Computed values

Task: estimate the RS-DDH result for tetragonal Mg4Rb2KCsSb4 [I4mm].
Answer: calculated smallest direct gap 1.898 eV

Q: What does mBEEF give for tetragonal lanthanum lithium sulfide (La5LiS8) [I-4]?
A: The formation energy is -2.31 eV per atom.

Task: estimate the HSE06 hybrid DFT result for rhombohedral copper nickel germanide (CuNiGe4) [R-3m].
Answer: formation energy 0.03 eV per atom

Task: estimate the r²SCAN+D3(BJ)-ATM result for hexagonal CaKAt3 [P63/mmc].
Answer: volume 47.8 Å³ per atom

Task: estimate the DFT (PBEsol) result for rhombohedral SnSiO3 [R-3].
Answer: static dielectric constant 9.9

Q: What does PET-OMat-S (machine-learned potential) give for tetragonal Fe2Pb2OS2F2 [I4/mmm] ((001) plane strained biaxially by -3%, remaining dimensions unchanged) (remark: without LO-TO splitting)?
A: The highest zone-center phonon frequency is 624 cm⁻¹.

Q: What does HSE06 hybrid DFT give for tetragonal intermetallic Y3CoZn2 [P4/mmm]?
A: The calculated band gap is 0.00 eV.

Q: What does B3PW91 give for YInAl2N4 [I-4]?
A: The volume is 13.2 Å³ per atom.

Task: estimate the PET-OMat-S (machine-learned potential) result for Cu2InSb2 [P-3m1] (remark: doubtful: it relaxed to a cell whose proportions differ from the given one's by over 8%).
Answer: bulk modulus 47 GPa

Task: estimate the r2SCAN meta-GGA result for tetragonal zinc aluminum selenide [P-42m] (ε_[110] = +1.5%, uniaxial) (remark: without LO-TO splitting).
Answer: highest zone-center phonon frequency 402 cm⁻¹

Q: What does HSE06+D3(BJ) give for Y2S2BrI [Pmm2] (remark: without LO-TO splitting)?
A: The highest zone-center phonon frequency is 323 cm⁻¹.

Task: estimate the r²SCAN+D3(BJ) result for tetragonal beryllium cadmium selenide (BeCdSe2) [P-4m2].
Answer: calculated band gap 2.08 eV

Task: estimate the DFT (PBEsol) result for orthorhombic intermetallic TaW2Ti [Imm2] (in the TaW2Mo lattice).
Answer: lowest optical phonon at the zone centre (negative if imaginary) 132.3 cm⁻¹

Q: What does PET-OMAD-S (machine-learned potential) give for cubic intermetallic ScRhCu4 [F-43m] (remark: without LO-TO splitting)?
A: The highest zone-center phonon frequency is 361 cm⁻¹.

Q: What does r2SCAN meta-GGA give for monoclinic intermetallic AgTaWMo [Pm]?
A: The calculated band gap is 0.00 eV.

Task: estimate the HSE06+BSE result for Mg2Al2S3Te2 [P-3m1].
Answer: refractive index at 589 nm with excitons 2.719

Q: What does r2SCAN meta-GGA give for hexagonal intermetallic BaCu2 [P6/mmm]?
A: The formation energy is 0.01 eV per atom.

Q: What does LC-ωPBE give for orthorhombic PdCs2Br3Cl [Amm2]?
A: The calculated smallest direct gap is 8.293 eV, the shear modulus (Hill average) is 5.51 GPa, the Young's modulus (Hill average) is 13.71 GPa, the Poisson's ratio (Hill average) is 0.244, the longitudinal speed of sound in a polycrystal is 2.107 km/s and the transverse speed of sound in a polycrystal is 1.226 km/s.

Q: What does r2SCAN meta-GGA give for monoclinic SnHgAg2S3Se [Cm] (ε_[010] = -1%, uniaxial)?
A: The lattice constant a is 8.288 Å, the lattice constant b is 8.083 Å, the lattice constant c is 7.331 Å, the density is 5.800 g/cm³, the mean distance to the nearest neighbour is 2.488 Å and the shortest distance from Sn to its first shell of neighbours is 2.422 Å.

Task: estimate the r²SCAN-L result for trigonal PbBaBO3Br [P3] (-1.2% (0001) biaxial strain).
Answer: calculated smallest direct gap 4.151 eV

Task: estimate the r2SCAN meta-GGA result for cubic lanthanum nitride [I-43m] (in the LaO lattice).
Answer: mean distance to the nearest neighbour 2.366 Å and mean distance from the N site to its 4 nearest neighbours 2.372 Å

Q: What does r2SCAN meta-GGA give for orthorhombic FeCaSrBaO5 [Imm2] (pressure: 4 GPa)?
A: The density of states within about 0.2 eV of the Fermi level is 0.287 states/eV per atom, the spin polarisation near the Fermi level is 99.23 % and the largest spin moment on one atom is 3.325 μB.

Task: estimate the r²SCAN+SOC result for stannite HgCu2GeS4 (-1% (110) biaxial strain).
Answer: volume 19.6 Å³ per atom
As measured, unstrained HgCu2GeS4 (I-42m) has a volume of 19.84 Å³/atom (diffraction).

Q: What does PBEsol+DMFT give for trigonal Mo3TiCN3 [P3m1]?
A: The largest lasting moment of a d shell in the paramagnet is 0.160 μB, the largest instantaneous moment of a d shell is 1.698 μB and the mass enhancement of the quasiparticles is 1.161.